According to PET-MAD-S 1.6 (machine-learned potential), tetragonal BMg3N3 in P4/mmm, no. 123 ((100)-plane biaxial strain: +1.5%) has an atomic volume of 11.0 Å³ per atom. Experimentally, unstrained BMg3N3 (P63/mmc) has a volume of 12.46 Å³/atom (diffraction).
According to DFT-PBEsol, tetragonal PdTa6W in I4/mmm, no. 139 has a C33 of 297.4 GPa, a C44 of 108.1 GPa, a Poisson's ratio ν_H in the Hill approximation of 0.330, a speed of sound (longitudinal, polycrystalline) of 4.524 km/s, a polycrystalline shear wave velocity of 2.281 km/s and a Debye temperature from elastic constants of 296.2 K.
According to DFT-HSE06, tetragonal BNi2 in I4/mcm, no. 140 (+1% uniaxial deformation along [001], cell otherwise fixed) has a calculated E_g of 0.00 eV. Measurements on unstrained BNi2 (I4/mcm) find a band gap of 0 eV (metallic, no gap).
At the DFT-HSE06 level, NbCu in P4/nmm shows a calculated E_g of 0.00 eV.
At the PET-OMat-S+D3(BJ) (machine-learned potential) level, monoclinic HSbSe2 in C2/m, no. 12 shows a bulk elastic modulus of 20 GPa.
At the DFT-r2SCAN level, tetragonal Au3FeTi4 in P4/mmm, no. 123 ((110)-plane biaxial strain: +0.75%) shows an atomic volume of 15.9 Å³ per atom.
According to rev-vdW-DF2, trigonal HfPtS8Sn2 in P3m1, no. 156 ((0001)-plane biaxial strain: +2.4%) has an atomic volume of 22.5 Å³ per atom.
At the DFT-PBEsol level, Zr6IrSb2 in P-62m (-2.4% biaxial strain in the (0001) plane) shows an atomic volume of 20.7 Å³ per atom.
According to MACE-MPA-0 (machine-learned potential), monoclinic AlLa2LuO6 in Pm, no. 6 has an atomic volume of 17.0 Å³ per atom.
At the SOGGA level, Ti6ZnSn in P4/mmm (+1.5% biaxial strain in the (001) plane) shows a density of states within about 0.2 eV of the Fermi energy of 1.154 states/eV per atom.
At the DFT (LDA) level, monoclinic Co5Cu in C2/m, no. 12 shows a magnetization M of 1.28 μ_B/atom.
At the MACE-MPA-0 (machine-learned potential) level, monoclinic NiY2Zn in P2_1/m, no. 11 shows a bulk elastic modulus of 62 GPa.
According to DFT-r2SCAN, tetragonal CrHfN in P4/nmm, no. 129 (remark: doubtful) has a Voigt–Reuss–Hill shear modulus of 131.5 GPa, an E_VRH of 338.6 GPa, a C44 of 76.06 GPa, a Poisson's ratio ν_H in the Hill approximation of 0.287, a speed of sound (longitudinal, polycrystalline) of 6.203 km/s and a polycrystalline shear wave velocity of 3.389 km/s.
At the v2-sregTM level, triclinic Ag6Au2Mn in P-1, no. 2 (+2% [100] uniaxial strain) shows a magnetization M of 0.47 μ_B/atom.
According to DFT-r2SCAN, orthorhombic As3In5S3 in Pmm2, no. 25 ((010)-plane biaxial strain: +3.6%) has a strain energy of 18.18 meV per atom and a mean in-plane stress σ_∥ (positive = tensile) of 2.772 GPa.
At the DFT-PBEsol level, CrNi3S4 in P-43m shows a density of states within about 0.2 eV of the Fermi energy of 1.096 states/eV per atom.